r²SCAN run on rhombohedral Ga₂Al₂BSb₅ [R3m, rhombohedral] (remark: without LO-TO splitting) finished: highest phonon wavenumber at q = 0 (without LO–TO splitting) = 553 1/cm
MACE-MPA-0 (machine-learned potential) run on orthorhombic Fe₂Pd₄CuPt [Cmmm, orthorhombic], 16 GPa (remark: without LO-TO splitting) finished: highest phonon wavenumber at q = 0 (without LO–TO splitting) = 278 1/cm
r²SCAN run on tetragonal Cu₈Ag [I4/mmm, tetragonal] (remark: without LO-TO splitting) finished: highest phonon wavenumber at q = 0 (without LO–TO splitting) = 230 1/cm
GGA-PBEsol run on trigonal AgSnGaF₆ [P312, trigonal], 10 GPa (remark: without LO-TO splitting) finished: highest phonon wavenumber at q = 0 (without LO–TO splitting) = 538 1/cm
GGA-PBEsol run on Ba4SrAu2S7O [Cm], +3% biaxial strain in the (100) plane (remark: without LO-TO splitting) finished: highest phonon wavenumber at q = 0 (without LO–TO splitting) = 485 1/cm
GGA-PBEsol run on rhombohedral Sn₃PO₄F₃ [R3, rhombohedral] (remark: without LO-TO splitting) finished: highest phonon wavenumber at q = 0 (without LO–TO splitting) = 1025 1/cm; vs observed: highest zone-centre phonon 1058 cm⁻¹ (powder, FTIR absorption in KBr)
SevenNet-0 (machine-learned potential) run on trigonal ZrTi₅O₃ [P31m, trigonal] (remark: without LO-TO splitting) finished: highest phonon wavenumber at q = 0 (without LO–TO splitting) = 423 1/cm
r²SCAN run on orthorhombic Hf₂ZrAl₃ [Cmmm, orthorhombic], in the Hf₂ZrIn₃ lattice (remark: without LO-TO splitting) finished: highest phonon wavenumber at q = 0 (without LO–TO splitting) = 244 1/cm
r²SCAN run on rhombohedral CaSb₂HfO₆ [R3, rhombohedral] (remark: doubtful; without LO-TO splitting) finished: highest phonon wavenumber at q = 0 (without LO–TO splitting) = 734 1/cm
PET-OMat-S (machine-learned potential) run on AlB2-type ScB2 [P6/mmm], +1.6% biaxial strain in the (0001) plane (remark: without LO-TO splitting) finished: highest phonon wavenumber at q = 0 (without LO–TO splitting) = 710 1/cm
r2SCAN+rVV10 run on hexagonal vanadium(IV) sulfide [P6₃mc, hexagonal] (remark: without LO-TO splitting) finished: highest phonon wavenumber at q = 0 (without LO–TO splitting) = 406 1/cm; vs observed: VS2 (P-3m1): highest zone-centre phonon 390 cm⁻¹ (powder, 5 K, far-infrared absorption in a CsI pellet)
HSE run on anti-CdCl2-type yttrium hypocarbide, (0001) biaxial strain, ε = -0.8% (remark: without LO-TO splitting) finished: highest phonon wavenumber at q = 0 (without LO–TO splitting) = 410 1/cm
HSE run on NbRuIrCo [Pmmm], -1.6% biaxial strain in the (001) plane (remark: without LO-TO splitting) finished: highest phonon wavenumber at q = 0 (without LO–TO splitting) = 238 1/cm
GGA-PBEsol run on FeB-type titanium monosilicide [Pnma, orthorhombic], [100], [010] shear strain component = +1.12% (remark: without LO-TO splitting) finished: highest phonon wavenumber at q = 0 (without LO–TO splitting) = 466 1/cm
vdW-DF2 run on cubic TiAgCuSn [F4̄3m, cubic] (remark: without LO-TO splitting) finished: highest phonon wavenumber at q = 0 (without LO–TO splitting) = 133 1/cm
r²SCAN run on orthorhombic ordered Zn₀.₅Hg₀.₅S [Pmn2₁, orthorhombic], (001) biaxial strain, ε = +1.5% (remark: without LO-TO splitting) finished: highest phonon wavenumber at q = 0 (without LO–TO splitting) = 317 1/cm